G₀W₀@r2SCAN predicts that trigonal zinc thioindate (P3m1, #156) (start: r²SCAN) has a lowest direct QP gap from one-shot GW starting from r2SCAN of 1.36 eV and a difference between the direct and fundamental band gaps (G0W0 from r2SCAN) of 0.00 eV. Experiment gives ZnIn2S4 (hexagonal, P63mc) an optical gap of 2.44 eV (powder, hydrothermal flower-like particles about 1 um across, approximate value, UV-vis diffuse reflectance).
G₀W₀@r2SCAN gives gamma-lithium metaborate a lowest direct QP gap from one-shot GW starting from r2SCAN of 10.92 eV and a difference between the direct and fundamental band gaps (G0W0 from r2SCAN) of 0.09 eV. Measurements on LiBO2 (P21/c) find an optical gap of 7.56 eV (vacuum-UV transmission cutoff).
G₀W₀@r2SCAN gives MgGeAs2 (I-42d) (start: r²SCAN) a lowest direct QP gap from one-shot GW starting from r2SCAN of 1.69 eV and a difference between the direct and fundamental band gaps (G0W0 from r2SCAN) of 0.00 eV.
G₀W₀@r2SCAN gives monoclinic K$_2$Li$_2$HfTe$_4$ (C2/m, #12) (start: r²SCAN) a lowest direct QP gap from one-shot GW starting from r2SCAN of 1.60 eV and a difference between the direct and fundamental band gaps (G0W0 from r2SCAN) of 0.00 eV.
G₀W₀@r2SCAN gives Sn2Sb2Te5 (P-3m1) (start: r²SCAN) a lowest direct QP gap from one-shot GW starting from r2SCAN of 0.48 eV and a difference between the direct and fundamental band gaps (G0W0 from r2SCAN) of 0.00 eV.
G₀W₀@r2SCAN gives monoclinic LiSbS$_2$ (C2/m, #12) (start: r²SCAN) a lowest direct QP gap from one-shot GW starting from r2SCAN of 2.60 eV and a difference between the direct and fundamental band gaps (G0W0 from r2SCAN) of 0.11 eV.
G₀W₀@r2SCAN gives orthorhombic Na$_2$PdTe$_2$ (Cmc2$_1$, #36) (start: r²SCAN) a lowest direct QP gap from one-shot GW starting from r2SCAN of 1.82 eV and a difference between the direct and fundamental band gaps (G0W0 from r2SCAN) of 0.52 eV.
G₀W₀@r2SCAN predicts that AlRhO3 (P63/mmc) has a lowest direct QP gap from one-shot GW starting from r2SCAN of 3.55 eV and a difference between the direct and fundamental band gaps (G0W0 from r2SCAN) of 0.00 eV.
G₀W₀@r2SCAN gives aluminium antimonide (start: r²SCAN) a lowest direct QP gap from one-shot GW starting from r2SCAN of 2.54 eV and a difference between the direct and fundamental band gaps (G0W0 from r2SCAN) of 0.55 eV. Measurements on AlSb (F-43m) find a smallest direct gap of 2.22 eV (single crystal, 300 K, p-type, electroreflectance).
G₀W₀@r2SCAN gives orthorhombic CaHfO3 (Pnma) a lowest direct QP gap from one-shot GW starting from r2SCAN of 6.88 eV and a difference between the direct and fundamental band gaps (G0W0 from r2SCAN) of 0.00 eV.
G₀W₀@r2SCAN gives CsGeBr3 (Amm2) (start: r²SCAN) a lowest direct QP gap from one-shot GW starting from r2SCAN of 1.90 eV and a difference between the direct and fundamental band gaps (G0W0 from r2SCAN) of 0.00 eV.
G₀W₀@r2SCAN predicts that tetragonal SrCaZr$_2$O$_6$ (P4$_2$mc, #105) (start: r²SCAN) has a lowest direct QP gap from one-shot GW starting from r2SCAN of 6.06 eV and a difference between the direct and fundamental band gaps (G0W0 from r2SCAN) of 0.05 eV.
G₀W₀@r2SCAN predicts that rhombohedral indium(I) tetrafluoroborate (R3m, #160) has a lowest direct QP gap from one-shot GW starting from r2SCAN of 8.01 eV and a difference between the direct and fundamental band gaps (G0W0 from r2SCAN) of 0.00 eV.
G₀W₀@r2SCAN gives monoclinic KBr$_2$(ClO$_2$) (C2, #5) a lowest direct QP gap from one-shot GW starting from r2SCAN of 2.87 eV and a difference between the direct and fundamental band gaps (G0W0 from r2SCAN) of 0.01 eV.
G₀W₀@r2SCAN gives CdZnGe2O6 (R-3) (start: r²SCAN) a lowest direct QP gap from one-shot GW starting from r2SCAN of 4.50 eV and a difference between the direct and fundamental band gaps (G0W0 from r2SCAN) of 0.21 eV.
G₀W₀@r2SCAN predicts that orthorhombic LiZn$_2$BO$_4$ (Pnma, #62) has a lowest direct QP gap from one-shot GW starting from r2SCAN of 5.76 eV and a difference between the direct and fundamental band gaps (G0W0 from r2SCAN) of 0.02 eV.
G₀W₀@r2SCAN gives hexagonal NaBC (P6$_3$/mmc, #194) a lowest direct QP gap from one-shot GW starting from r2SCAN of 2.11 eV and a difference between the direct and fundamental band gaps (G0W0 from r2SCAN) of 0.14 eV.
G₀W₀@r2SCAN gives BaNb2WSe6 (P-62m) (start: r²SCAN) a lowest direct QP gap from one-shot GW starting from r2SCAN of 1.56 eV and a difference between the direct and fundamental band gaps (G0W0 from r2SCAN) of 0.00 eV.
G₀W₀@r2SCAN predicts that Hg3ScOF7 (P3m1) has a lowest direct QP gap from one-shot GW starting from r2SCAN of 3.68 eV and a difference between the direct and fundamental band gaps (G0W0 from r2SCAN) of 0.17 eV.
G₀W₀@r2SCAN predicts that zinc-blende boron antimonide has a lowest direct QP gap from one-shot GW starting from r2SCAN of 3.33 eV and a difference between the direct and fundamental band gaps (G0W0 from r2SCAN) of 2.02 eV.
G₀W₀@r2SCAN gives ilmenite-type TiSnO$_3$ (R$\bar{3}$, #148) (start: r²SCAN) a lowest direct QP gap from one-shot GW starting from r2SCAN of 2.93 eV and a difference between the direct and fundamental band gaps (G0W0 from r2SCAN) of 0.49 eV.
G₀W₀@r2SCAN predicts that Li7AuN2 (Cmmm, orthorhombic) (start: r²SCAN) has a lowest direct QP gap from one-shot GW starting from r2SCAN of 0.57 eV and a difference between the direct and fundamental band gaps (G0W0 from r2SCAN) of 0.00 eV.
G₀W₀@r2SCAN predicts that triclinic NaI$_3$Br$_3$ (P1, #1) (start: r²SCAN) has a lowest direct QP gap from one-shot GW starting from r2SCAN of 2.60 eV and a difference between the direct and fundamental band gaps (G0W0 from r2SCAN) of 0.00 eV.
G₀W₀@r2SCAN predicts that monoclinic NaAsTe$_2$ (C2, #5) has a lowest direct QP gap from one-shot GW starting from r2SCAN of 1.44 eV and a difference between the direct and fundamental band gaps (G0W0 from r2SCAN) of 0.29 eV.